First-principles data

## triclinic Fe2B2O5 [P-1]
HSE06 results
average volume per atom: 10 Å3/atom

## LaVI5O16 [P21/c]
PBE+U results
average volume per atom: 16 Å3/atom
observed: volume 15.52 Å³/atom (293 K, diffraction)

## cubic In3Yb [Pm-3m]
rVV10 results
average volume per atom: 26 Å3/atom
observed: volume 24.60 Å³/atom (diffraction)

## δ-PbCsI3
revPBE results
average volume per atom: 54 Å3/atom
observed: volume 44.51 Å³/atom (295 K, diffraction)

## tetragonal AgHf [P4/nmm]
optB86b-vdW results
average volume per atom: 19 Å3/atom

## monoclinic Sn2P2Se6 [P2_1/c]
HSE06 results
average volume per atom: 27 Å3/atom
observed: volume 25.23 Å³/atom (diffraction)

## ScNi2 [Fd-3m]
r²SCAN results
average volume per atom: 13 Å3/atom
observed: volume 13.72 Å³/atom (diffraction)

## orthorhombic Ho2Ba3P4S16 [Pbcn]
HSEsol results
average volume per atom: 24 Å3/atom
observed: volume 24.58 Å³/atom (293 K, diffraction)

## AlScO3 perovskite [Pnma]
HSEsol results
average volume per atom: 9 Å3/atom
observed: volume 9.30 Å³/atom (diffraction)

## PdSn2 [I41/acd]
vdW-DF2 results
average volume per atom: 25 Å3/atom
observed: volume 21.37 Å³/atom (diffraction)

## monoclinic Bi4O9B2 [P2_1/c]
r²SCAN results
average volume per atom: 14 Å3/atom
observed: volume 13.55 Å³/atom (diffraction)

## half-Heusler SnPdHf
r²SCAN0 results
average volume per atom: 21 Å3/atom
observed: volume 20.83 Å³/atom (diffraction)

## L12 AlZr3
BLYP results
average volume per atom: 22 Å3/atom
observed: volume 21.18 Å³/atom (diffraction)

## portlandite CaO2H2
rVV10 results
average volume per atom: 11 Å3/atom
observed: volume 11.04 Å³/atom (diffraction)

## D019 Al3Y
PBE+D3 results
average volume per atom: 19 Å3/atom

## monoclinic Pb5S2I6 [C2/m]
rVV10 results
average volume per atom: 37 Å3/atom
observed: volume 35.26 Å³/atom (diffraction)

## monoclinic Re4Si7 [Cm]
RPBE results
average volume per atom: 14 Å3/atom

## fcc Pd
RPBE results
average volume per atom: 16 Å3/atom
observed: volume 14.75 Å³/atom (diffraction)

## rock-salt SrSe [Fm-3m]
r²SCANh results
average volume per atom: 31 Å3/atom
observed: volume 30.23 Å³/atom (diffraction)

## ZnCr2O4 [Fd-3m]
PBE results
average volume per atom: 11 Å3/atom
observed: volume 10.32 Å³/atom (298 K, diffraction)

## Pb5Ge3O11 [P3]
AM05 results
average volume per atom: 18 Å3/atom
observed: volume 16.76 Å³/atom (diffraction)

## calciotantite (Ta4CaO11)
optB86b-vdW results
average volume per atom: 13 Å3/atom
observed: volume 12.84 Å³/atom (diffraction)

## tetragonal Au2Hf [I4/mmm]
r²SCANh results
average volume per atom: 18 Å3/atom

## columbite-(Mn) (Nb2MnO6)
r²SCAN+rVV10 results
average volume per atom: 12 Å3/atom
observed: volume 11.73 Å³/atom (diffraction)